Computed values

crystal & space group & system & method & remark & electron effective mass m* [m_e] & measured \\
\hline
GeO8Si3 & C2/m & +2% equibiaxial strain in (100) & r2SCAN & - & 0.43 & - \\
Ga3InSe4 & P3m1 & - & PBE+D3(BJ) & - & 0.09 & - \\
ZnGeN2 & P21/c & +1% uniaxial strain along [100] & LDA & - & 0.22 & - \\
AlCsO4Si & Pnc2 & - & PBEsol & - & 0.44 & - \\
MgZn3S2Se2 & P3m1 & +2% uniaxial strain along [1-100] & PBEsol & - & 0.15 & - \\
Ga3SSe2 & - & freestanding sheet & PBE & - & 0.18 & - \\
monoclinic ZrO2 & P21/c & - & WC & - & 1.31 & - \\
O6Pb2TiZr & P4/mmm & 4.5 GPa & PBEsol & doubtful & 0.72 & - \\
In2SSe & P-6m2 & - & LDA & doubtful: the gap is so narrow that the bands may be inverted & 0.06 & - \\
BeMgS4Zn2 & R3m & uniaxial strain ∥ [1-100]: -1.2% & PBEsol & - & 0.22 & - \\
Mo2S6W & - & freestanding sheet, biaxial in-plane strain ε = +1.2% & GFN1-xTB (tight binding) & - & 0.46 & - \\
KLaO6Ti2 & Pmm2 & - & r2SCAN & - & 0.65 & - \\
Ga2InN7Sc2Y2 & Imm2 & +2% equibiaxial strain in (010) & r2SCAN & - & 0.41 & - \\
Ga3InS3Se & P3m1 & - & rSCAN & - & 0.19 & - \\
K2NbO6Ta & P4mm & uniaxial strain ∥ [100]: -1.5% & PBE & doubtful & 0.42 & - \\
F2H4N2Sn & C2/m & shear strain of +2.25% between the [001] and [010] directions & rev-vdW-DF2 & - & 0.41 & - \\
AlGaLa2O6 & R-3 & - & PBE+D3 & - & 1.51 & - \\
gamma-InSe & R3m & +1.6% uniaxial strain along [11-20] & GLLB-SC & - & 0.09 & unstrained InSe (gamma polytype, rhombohedral, R3m): electron mass 0.138 m_e (in the basal plane, cyclotron mass measurement) \\
BiBr6CuK2 & Fm-3m & - & GLLB-SC & - & 0.28 & - \\
GaO7VY2 & Cm & -2.25% [010] uniaxial strain, lateral dimensions fixed & PBEsol & doubtful & 3.59 & - \\
AlIn3N4 & Pm & -1.5% equibiaxial strain in (001) & r2SCAN & - & 0.11 & - \\
Sr2TiHfO6 & I4/m & - & PBEsol & doubtful & 0.79 & - \\
La2LuO6Sc & Pm & - & r2SCAN & - & 0.66 & - \\
Ag2F5Li3 & Immm & -1.6% equibiaxial strain in (001) & PBEsol & - & 0.90 & - \\
Cl2IK3 & P-6m2 & 6 GPa & WC & - & 0.46 & - \\
AlAs2Ga2P & Imm2 & - & PBEsol & - & 0.09 & - \\
GeMg2O8Sn2 & C2/m & - & PBEsol & - & 0.29 & - \\
GeMgN2 & P2_1/c & +1% equibiaxial strain in (010) & PBEsol & - & 0.24 & - \\
Al2AsP & P3m1 & uniaxial strain ∥ [0001]: +1% & RPBE & - & 0.35 & - \\
I2Sr & Fm-3m & -1.5% equibiaxial strain in (001) & PBE & doubtful & 0.53 & - \\
CO5Sb2 & Imm2 & 1.5 GPa & PBE+D3(BJ) & - & 0.56 & - \\
S3Ti & P2_1/m & +0.75% equibiaxial strain in (001) & GFN1-xTB (tight binding) & - & 0.86 & - \\